Simulation summary

Calculations on orthorhombic ordered Hf₀.₅Ti₀.₅MoO₄ (space group Pmmm) with PBEsol yield a calculated bandgap energy of 0.00 eV. With MACE-MPA-0 (machine-learned potential), we obtain for a (110)-oriented surface of tetragonal YInN₂ (space group P4/mmm) (7.2 Å thick layer) a surface energy of 0.84 J/m^2. With PET-OMat-S (machine-learned potential), we obtain for monoclinic In₂Ga₃AlSb₆ (space group Cm) a formation energy from the elements of -0.11 eV per atom. When ZnAl2O4 (Fd-3m) is measured, a = 8.086 Å (spinel, X-ray diffraction). With PBEsol, we obtain for zinc aluminate spinel (space group Fd3̄m) an a-axis length of 8.097 Å. Calculations on a (100)-oriented surface of tetragonal NbWCr₂N₂ (space group P4/nmm) (9.0 Å thick layer) with PBE (remark: doubtful) yield a calculated bandgap energy of 0.00 eV. Calculations on a sheet of WMoO4 (space group Cm) (1 layer) with HSE06@PBE yield an E_vac − E_VBM of 6.91 eV. With PBE, we obtain for orthorhombic Ti₂N₂O (space group Cmc2₁) (remark: doubtful) a direction-averaged hole mass mh (harmonic mean) of 1.800 m_e. With SCAN, we obtain for an Al atom occupying a Si lattice site (next to 6 Co, 1 Ni and 6 Si) in rhombohedral Co₃NiSi₄ (space group R3) (with 12.5% aluminum) a density of electronic states g(E) within roughly 0.4 eV on either side of the Fermi level of 0.277 states/eV per atom. Calculations on trigonal In₃AsSb₂ (space group P3m1) with SevenNet-0 (machine-learned potential) yield a mean atomic volume of 34.2 A^3/atom. Calculations on a Zn atom occupying a Li lattice site in hexagonal Na₂LiSbO₄ (space group P6̄m2) (ε_biaxial = -1%, strain plane (0001) in the ordered-cell basis, doping level 1/4) with LDA (remark: doubtful: it includes the strain energy of another functional's geometry) yield a ΔE_sub of -0.42 eV. With PBEsol, we obtain for a (112̄0)-oriented surface of epsilon-Hf₃N₂ (9.6 Å thick layer) a density of electronic states g(E) within roughly 0.2 eV on either side of the Fermi level of 0.493 states/eV per atom. With PBEsol, we obtain for a (100)-oriented surface of orthorhombic copper diselenide (10.0 Å thick layer) a surface energy of 0.55 J/m^2. Calculations on rhombohedral TaW₂N₃ (space group R32) with r2SCAN yield a calculated bandgap energy of 0.00 eV. When bulk GeBiSbTe4 (trigonal, R-3m) is measured, the band gap is 0.2 eV. With HSE06@PBE, we obtain for a 2D sheet of rhombohedral GeBiSbTe₄ (space group R3m) (number of layers: 2) a calculated bandgap energy of 0.78 eV. Experiment gives bulk ScCuO2 (3-layer polytype, R-3m) an optical gap of 3.88 eV (powder, UV-vis absorption spectra). With PBE, we obtain for a (112̄0)-oriented surface of 2H-ScCuO₂ (4.8 Å thick layer) a calculated minimum direct band gap of 1.996 eV. With PBEsol, we obtain for a (112̄0)-oriented surface of hexagonal ScCu₂N₂Cl (space group P6̄m2) (4.8 Å thick layer) a density of electronic states g(E) within roughly 0.2 eV on either side of the Fermi level of 0.762 states/eV per atom. With optB88-vdW, we obtain for PtNi3 (space group C2/m) a density of electronic states g(E) within roughly 0.2 eV on either side of the Fermi level of 1.619 states/eV per atom, a near-EF spin polarization of -69.23 % and a maximum local spin moment of 0.678 μ_B. Calculations on a Se atom occupying a P lattice site in monoclinic ordered Ta₀.₅Nb₀.₅As₀.₅P₀.₅ (space group Pc) (with 12.5% selenium) with PBE yield an a-axis length of 4.834 Å, a unit-cell parameter b of 4.827 Å, a unit cell dimension c of 6.280 Å, an average distance from the impurity site to the 6 nearest atoms of 2.643 Å and a per-atom volume change ΔV/V0 of 0.657 %. With HSE06@PBE, we obtain for a 2D sheet of tungsten telluride a calculated bandgap energy of 1.63 eV. With PBE, we obtain for a Re atom occupying a W lattice site in orthorhombic WMo₂Si₆ (space group C222) (1 in every 4 substituted) a calculated energy separation between the highest filled and lowest empty states of 0.000 eV. Calculations on an Au atom occupying an Ag lattice site in cubic Na₃AgIn₂ (space group Fd3̄m) (1 in every 4 substituted) with optB88-vdW yield a density of electronic states g(E) within roughly 0.4 eV on either side of the Fermi level of 0.338 states/eV per atom. With PBE, we obtain for a (112̄0)-oriented surface of WC-type niobium mononitride (4.4 Å thick layer) (remark: doubtful: it includes the strain energy of another functional's geometry) a surface energy of 2.97 J/m^2. With LDA, we obtain for a neutral Al monovacancy in rhombohedral Mg₂AlNbO₆ (space group R3) (40-atom simulation cell) a net magnetic moment of the simulation cell (spin only) of 3 μ_B and a maximum local spin moment of 0.326 μ_B. Calculations on a (100)-oriented surface of orthorhombic GaAl₂P₂N (space group Imm2) (5.4 Å thick layer) with AM05 yield an electron affinity χ of 4.74 eV.